When WZrN2 in P-3m1 ((3+3) SL) is calculated with PBEsol, the density of states within about 0.4 eV of the Fermi level is 0.410 states/eV per atom.
We ran AM05 on PdPtSe4 in P2/m and found that its computed band gap is 0.00 eV.
We ran PBE+D3(BJ) on Mg3P2 in Pn-3m (remark: doubtful: it includes the strain energy of another functional's geometry) and found that its energy of formation is -0.49 eV/atom. As measured, Mg3P2 (Ia-3) has a formation enthalpy of -464.6 kJ/mol (298 K, relative to white phosphorus).
When alpha-WO3 in P4/nmm is calculated with SevenNet-0 (machine-learned potential), the volume is 14.4 Å³/atom. Experiment gives it a volume of 13.83 Å³/atom (diffraction).
When MoWSe2Te2 in P3m1 is calculated with GW (G0W0 from PBE) (remark: doubtful), the computed band gap is 0.87 eV.
When a sheet of BiSbSe2Te (two layers, parallel, Se over Sb) is calculated with LDA, the electron affinity is 4.90 eV.
When ZnHgSeTe in Pmm2 is calculated with PBEsol, the volume is 28.2 Å³/atom.
We ran PBEsol on Mg4S2TeSe in R3m ((2+2) SL) and found that its density is 2.953 g/cm³, its mean distance to the nearest neighbour is 2.507 Å, its lattice constant a is 4.173 Å, its lattice constant c is 82.32 Å, its mean distance from Te to its 4 nearest neighbours is 2.717 Å and its mean distance from Se to its 4 nearest neighbours is 2.565 Å.
When ordered MgS0.5Se0.5 in R3m is calculated with PBEsol+D3 (remark: doubtful), the hole mass (harmonic mean over directions) is 0.569 m_e.
When MoWCSi in P3m1 is calculated with r2SCAN, the energy of formation is -0.04 eV/atom.
When MgGeAsP in P-4 ((2+2) SL) is calculated with HSE06@PBE, the computed band gap is 1.95 eV.
We ran PBE0@PBE on a freestanding sheet of HfSSe (two monolayers stacked with a 180° twist, sulfur above sulfur) and found that its electron affinity is 4.40 eV.
When PdAg in Pmmn ((2+2) SL) is calculated with PBE, the density is 10.82 g/cm³, the mean distance to the nearest neighbour is 2.804 Å, the lattice constant a is 2.847 Å, the lattice constant b is 4.052 Å, the lattice constant c is 5.704 Å and the mean distance from Ag to its 12 nearest neighbours is 2.862 Å.
We ran PBE+D4 on a freestanding sheet of MgCl2 and found that its ionization energy is 8.23 eV.
We ran MACE-MPA-0 (machine-learned potential) on Pt4GeSi3 in Pm and found that its volume is 15.6 Å³/atom.
When In4P2SbAs in P-4m2 ((1+1) SL) is calculated with PBEsol (remark: doubtful: it includes the strain energy of another functional's geometry), the energy of formation is -0.14 eV/atom.
We ran LDA on a sheet of BiSbSeTe2 (two layers, parallel, Te over Bi) (remark: doubtful) and found that its ionization energy is 5.70 eV.
When a sheet of WTe2 (two layers, parallel, Te over Te) is calculated with HSE06, the computed band gap is 1.61 eV.
When a sheet of PbBr2 (two layers, parallel, Br over a deeper Br) is calculated with rev-vdW-DF2, the electron affinity is 4.49 eV.
We ran LDA on a sheet of SnS2 (two layers, turned 180°, S over S) and found that its ionization energy is 6.90 eV.
When ordered Hf0.5Zr0.5N in C2/m is calculated with r2SCAN+rVV10, the density of states within about 0.4 eV of the Fermi level is 0.295 states/eV per atom.
We ran PET-OMat-S (machine-learned potential) on Pb4MnFeSe4Te2 in P3m1 (1 + 1 superlattice) and found that its bulk modulus is 46 GPa.
We ran LDA on a freestanding sheet of Si3H (untwisted bilayer, H facing a hollow of the other layer) and found that its ionization energy is 4.74 eV.
When SnZnO2 in P4/nmm ((2+2) SL) is calculated with LDA, the energy of formation is -1.46 eV/atom.